Task: estimate the GGA-PBE result for FeCoMn2 (space group Fm-3m) (in the unit cell of FeCoPd2).
Answer: magnetic moment 1.79 μB/atom

Q: What does GGA-PBE give for AlInGa2O6 (space group R3) (remark: doubtful)?
A: The hole mass (harmonic mean over directions) is 1.540 m_e.

Q: What does r²SCAN give for Lu2Ni12P7 (space group P-6) (+4.5% isotropic strain within the (0001) plane)?
A: The density of states within about 0.4 eV of the Fermi level is 0.541 states/eV per atom.

Q: What does GFN1-xTB (tight binding) give for GaB3N2P2 (space group Cm)?
A: The electron effective mass is 0.33 m_e.

Task: estimate the GGA-PBEsol result for TiNbO4 (space group P-4m2).
Answer: density of states within about 0.2 eV of the Fermi level 0.674 states/eV per atom, spin polarisation near the Fermi level 85.29 % and largest spin moment on one atom 0.363 μB

Q: What does SevenNet-l3i5 (machine-learned potential) give for TiZr2N3 (space group P-3m1)?
A: The formation energy is -1.69 eV/atom.

Task: estimate the GGA-PBEsol result for YSc2InN4 (space group I-4m2) (+1.5% isotropic strain within the (001) plane) (remark: doubtful).
Answer: mean electronic relative permittivity 10.47 and long-wavelength refractive index (mean over directions) 3.236

In experiments on unstrained Te (P3121), the hole mass is 0.19 m_e (density-of-states).
Q: What does GGA-PBE give for trigonal Te (+1% isotropic strain within the (0001) plane) (remark: doubtful: the gap is so narrow that the bands may be inverted)?
A: The hole mass (harmonic mean over directions) is 0.128 m_e.

Task: estimate the GGA-PBE result for YGaN2 (space group R-3m) (on the lattice of YInN2).
Answer: mean distance to the nearest neighbour 2.379 Å and mean distance from the Ga site to its 6 nearest neighbours 2.356 Å

Task: estimate the PBE+D3(BJ) result for SnCdO2 (space group P4mm).
Answer: electron effective mass 0.37 m_e

As measured, Cu3AsS4 (Pmn21) has a band gap of 1.24 eV.
Q: What does PBE+D3(BJ) give for Cu3AsS4 (space group Pmn21)?
A: The computed band gap is 0.00 eV.

Q: What does PBE+rVV10L give for Cu2MgSiS4 (space group P-3m1)?
A: The density of states within about 0.2 eV of the Fermi level is 0.422 states/eV per atom.

Q: What does PET-MAD-S 1.6 (machine-learned potential) give for Zn2HfSnN4 (space group Pc) (+1.5% uniaxial strain parallel to [010])?
A: The energy relative to the unstrained cell is 1.446 meV/atom and the uniaxial stress, positive in tension is 2.335 GPa.

Task: estimate the GGA-PBE result for Mg2HfZrO6 (space group P4/mmm).
Answer: density 5.036 g/cm³, mean distance to the nearest neighbour 2.209 Å, lattice constant a 5.781 Å, lattice constant c 4.087 Å and mean distance from the Mg site to its 12 nearest neighbours 2.891 Å

Q: What does LDA give for an isolated sheet of WMo3O12 (strained +2% along both in-plane axes) (remark: doubtful)?
A: The electron affinity is 7.20 eV.

Q: What does LDA give for Cd2SeTe (space group C2) (remark: doubtful: it includes the strain energy of another functional's geometry)?
A: The formation energy is -0.42 eV/atom.

Q: What does GGA-PBEsol give for MgCuZn2O4 (space group P3m1) (on the lattice of MgCdZn2O4)?
A: The density of states within about 0.2 eV of the Fermi level is 0.445 states/eV per atom, the spin polarisation near the Fermi level is -49.27 % and the largest spin moment on one atom is 0.357 μB.

Q: What does PET-OMat-S (machine-learned potential) give for Ba2MnHgS4 (space group P4/mmm)?
A: The formation energy is -1.20 eV/atom.

Task: estimate the GGA-PBEsol result for Cu2GaAlSe4 (space group I-4) (-1.5% uniaxial strain parallel to [100]).
Answer: lattice constant c 11.12 Å, density 5.246 g/cm³, mean distance to the nearest neighbour 2.394 Å, shortest distance from Cu to its first shell of neighbours 2.385 Å, longest distance from Cu to its first shell of neighbours 2.387 Å and mean transverse strain 0.570 %

Q: What does GGA-PBEsol give for KMnH3 (space group Pm-3m)?
A: The computed band gap is 0.00 eV.

Task: estimate the r²SCAN result for Ag2In (space group P63/mmc).
Answer: volume 19.1 Å³/atom

Task: estimate the GGA-PBE result for Li6PAs (space group P4/mmm).
Answer: density of states within about 0.2 eV of the Fermi level 0.458 states/eV per atom

Q: What does r²SCAN+D4 give for Al5PAs4 (space group I-4)?
A: The computed band gap is 1.81 eV.

Q: What does r²SCAN give for PdTeSe (space group C2/m) (+1.5% uniaxial strain along [010])?
A: The computed band gap is 0.00 eV.